First-principles data

Ca4Bi2O (I4/mmm), uniaxially strained by +3% along [001], zero transverse strain | MACE-MPA-0+D3(BJ) (machine-learned potential) | energy relative to the unstrained cell 5.383 meV/atom | uniaxial stress, positive in tension 2.116 GPa
PbMgSeTe (P3m1) | revTPSS | mean electron effective mass 0.43 electron masses
LiGaSSe, sheet | DFT (PBEsol) (remark: doubtful) | work function 5.87 eV
LaAgO2 (R-3m), under uniaxial strain of -2% in the [0001] direction | DFT (PBEsol) | mean transverse strain 0.682 %
MgMn6Sn6 (P6/mmm), AFM, alternating (10-11) planes | DFT (r2SCAN) | density of states within about 0.4 eV of the Fermi level 0.582 states/eV per atom | largest spin moment on one atom 3.316 μB [experiment: MgMn6Sn6 (P6/mmm): ordered moment 2.32 μB (powder, for Mn, 2 K, neutron diffraction)]
Al2O3 (R-3) | GW (G0W0@PBEsol) | theoretical smallest direct gap 8.653 eV [experiment: Al2O3 (α (sapphire), R-3c): band gap 8.8 eV]
6H-zinc selenide, under uniaxial strain of +1.5% in the [1-100] direction | DFT (PBEsol) | volume 22.5 Å³ per atom [experiment: unstrained ZnSe (F-43m): volume 22.76 Å³/atom (diffraction)]
VNiSi4 (R-3m) | DFT (PBEsol) | volume 13.8 Å³ per atom
β-silicon carbide, [001]–[110] shear strain: +3.6% | GW (G0W0@PBE) | theoretical band gap 2.03 eV [experiment: unstrained SiC (3C, F-43m): band gap 2.2 eV (298 K)]
Ti2W2CoCu3 (I4mm) | vdW-DF | theoretical band gap 0.00 eV
Hf2ZrTiO8 (Pmm2) | HSEsol | theoretical band gap 3.83 eV
B3SbN2As2 (P3m1) | PET-OMAD-S (machine-learned potential) | lowest optical phonon at the zone centre (negative if imaginary) 47.77 cm⁻¹
InGa2AlO6 (R3) | DFT (r2SCAN) | mean electron effective mass 0.28 electron masses
beryllium oxide (F-43m) | DFT (PBE) (remark: without LO-TO splitting) | highest zone-center phonon frequency 693 cm⁻¹ [experiment: BeO (bromellite, P63mc): highest zone-centre phonon 1097 cm⁻¹ (Raman)]
AuCuAl2O4 (P-6m2) | HSE06+D3(BJ)-ATM | theoretical smallest direct gap 2.961 eV
lanthanum scandate (P3m1) | DFT (PBE) (remark: doubtful) | hole mass (harmonic mean over directions) 1.918 m_e
SiSn (Pmma) | DFT (PBE) | density 4.404 g/cm³ | mean distance to the nearest neighbour 2.541 Å | lattice constant a 4.211 Å | lattice constant b 4.296 Å | lattice constant c 6.118 Å | mean distance from the Sn site to its 4 nearest neighbours 2.709 Å
rock-salt vanadium carbide | AM05 | theoretical band gap 0.00 eV [experiment: band gap 0 eV (NaCl type, a metal, no gap)]
CdZnS2 (P3m1), biaxial ε_∥ = -1.5%, (0001) plane | DFT (r2SCAN) | volume 22.0 Å³ per atom
CdHgBr2I2 (P-4m2), +0.5% uniaxial strain along [110] | optB88-vdW | theoretical smallest direct gap 1.112 eV
HfSnO4 (R-3m) | DFT (PBE) | density 8.919 g/cm³ | mean distance to the nearest neighbour 2.198 Å | lattice constant a 3.562 Å | lattice constant c 18.36 Å | mean distance from the Sn site to its 8 nearest neighbours 2.224 Å
Hg3Zn3TeS2Se3 (P31m) | DFT (PBE) | formation energy -0.40 eV per atom
tin disulfide (Fd-3m), biaxial ε_∥ = -0.5%, (001) plane | DFT (PBEsol) | theoretical smallest direct gap 1.060 eV [experiment: unstrained SnS2 (P-3m1): smallest direct gap 2.88 eV (optical measurement)]
gallium phosphide (P6_3mc), keeping the GaAs lattice | DFT (PBE) (remark: without LO-TO splitting) | highest zone-center phonon frequency 300 cm⁻¹ [experiment: unstrained GaP (zinc blende, F-43m): highest zone-centre phonon 367 cm⁻¹ (Raman spectroscopy)]
GaAlN2 (P3m1), biaxial ε_∥ = +3%, (0001) plane | PET-MAD-S 1.6 (machine-learned potential) | energy relative to the unstrained cell 26.07 meV/atom | mean in-plane stress, positive in tension 12.16 GPa
hcp copper, biaxial ε_∥ = +2%, (11-20) plane | WC | density of states within about 0.2 eV of the Fermi level 0.325 states/eV per atom | mean Fermi velocity 9.700 10⁵ m/s
PbSi9 (I-4) | GW (G0W0@PBEsol) | theoretical smallest direct gap 1.463 eV
MgCuZnO3 (P3m1) | DFT (PBEsol) | net magnetic moment 0.07 μB per atom
MoRh (R-3m), -1% biaxial strain in the (0001) plane | DFT (PBEsol) | volume 14.1 Å³ per atom
WMoO6 (Pm), biaxial ε_∥ = +1.2%, (001) plane | rev-vdW-DF2 | volume 12.8 Å³ per atom
alpha-gallium oxide, under uniaxial strain of +2% in the [0001] direction | HSE06@PBE | theoretical smallest direct gap 4.445 eV [experiment: unstrained Ga2O3 (corundum, R-3c): smallest direct gap 5.32 eV]
Ga4Sb3P (P-43m) | MACE-MPA-0 (machine-learned potential) (remark: without LO-TO splitting) | highest zone-center phonon frequency 323 cm⁻¹